r2SCAN meta-GGA predicts that WCo7 (space group Fm-3m) has a density of states within about 0.2 eV of the Fermi energy of 0.901 states/eV per atom, a spin polarization near the Fermi level of -52.93 %, a polycrystalline shear modulus in the Voigt-Reuss-Hill approximation of 90.82 GPa, a VRH-averaged elastic modulus E of 241.7 GPa, a c11 of 290.6 GPa and a c12 of 211.8 GPa. vdW-DF2 predicts that MoSn2S6 (space group P-31m) has a volume of 24.5 Å3/atom. SevenNet-0 (machine-learned potential) predicts that Ta3NbAl12 (space group Im-3m) has a bulk modulus K of 125 GPa. rev-vdW-DF2 predicts that NbSn3Se8 (space group P-3m1) has a density of states within about 0.4 eV of the Fermi energy of 0.255 states/eV per atom. r2SCAN meta-GGA predicts that Sn3GeO8 (space group Pmmm) (+0.5% (010) biaxial strain) has a volume of 11.6 Å3/atom. GGA-PBEsol gives TaNi2B4 (space group Immm) (at a pressure of 1.5 GPa) a density of states within about 0.2 eV of the Fermi energy of 0.389 states/eV per atom. GGA-PBEsol gives SrCaIr3Rh (space group R-3m) (R-3m ordering, 75% unlike pairs) a volume of 18.0 Å3/atom. In experiments on unstrained Ba2FeMoO6 (Fm-3m), the saturation moment per atom is 0.372 μB (polycrystal, 10 K, SQUID magnetometry). SOGGA gives cubic double perovskite barium ferromolybdate (-2.4% (110) biaxial strain) a net magnetization of 0.40 μB/atom.